Simulation summary

formula & space group & system & method & remark & result & expt. \\
\hline
Na$_2$Sr$_3$LaCuZn$_4$GeSi$_4$ & R3m & - & r2SCAN+rVV10 & - & volume 22.4 Å³ per atom & - \\
NdHoSiO$_4$Te & Pbcm & - & HSE06 & 4f levels left out & calculated band gap 2.77 eV & - \\
lanthanum scandium hafnium nitride (LaSc$_{18}$Hf$_5$N$_{24}$) & I4/mmm & - & r2SCAN & - & energy above competing phases 44 meV/atom; cohesive energy 6.77 eV/atom & - \\
gallium aluminum oxide (Ga$_3$AlO$_6$) & P-1 & - & r2SCAN & - & volume 10.2 Å³ per atom & - \\
rubidium copper telluride (RbCuTe) & Cmcm & (100)-oriented surface & r2SCAN & - & surface energy 0.15 J/m² & - \\
α-quartz-type FePO4 & P3121 & - & r2SCAN & - & largest atomic moment 3.76 μB; magnetisation 0.00 T; lead of parallel spins over the best other order -24 meV per magnetic atom & FePO4 (Pnma): ordered moment 4.15 μB (for Fe, at 2 K, by neutron diffraction, on a powder) \\
Nb$_3$Sb$_4$Te$_3$ & Im-3m & - & r2SCAN+rVV10 & - & density 7.97 g/cm³; energy above competing phases 71 meV/atom; cohesive energy 4.25 eV/atom; states at Fermi level 0.67 per eV per atom & - \\
palladium copper arsenide (Pd$_3$CuAs$_8$) & R-3 & - & r2SCAN+rVV10 & - & formation energy -0.24 eV per atom & - \\